DFT results

Fe3Ge [Pm-3n]; r²SCAN+rVV10; DOS near EF (about ±0.4 eV) 0.426 states/eV per atom; electron spin polarization in an energy window around EF -37.05 %; maximum site-projected spin moment 2.802 μB [experiment: Fe3Ge (Pm-3m): ordered moment 2.2 μB (for Fe, magnetization and Mossbauer spectroscopy)]
PdGeTe [F-43m]; AM05; bulk modulus K 89 GPa
CrCu8 [I4/mmm]; DFT-r2SCAN; V/N 11.9 Å³ per atom
LaSH [P6_3/mmc]; DFT-r2SCAN; isotropic shear modulus μ (Hill approximation) 55.66 GPa; modulus of elasticity (Hill average) 136.3 GPa; single-crystal elastic constant C11 169.2 GPa; single-crystal elastic constant C12 47.77 GPa; single-crystal elastic constant C13 45.67 GPa
Ag4IrCu [I422]; DFT-HSE06 (remark: without LO-TO splitting); highest phonon wavenumber at q = 0 (without LO–TO splitting) 259 1/cm
silicon arsenide [I4mm], constrained to the GeAs lattice; DFT-PBEsol; calculated band gap Eg 0.00 eV [experiment: unstrained SiAs (C2/m): band gap 1.45 eV (powder, diffuse reflectance)]
YRhInGa4 [P4/mmm]; DFT-PBEsol; heat of formation -0.59 eV per atom
TiTa2WN4 [P3m1]; r²SCAN+SOC; calculated band gap Eg 0.00 eV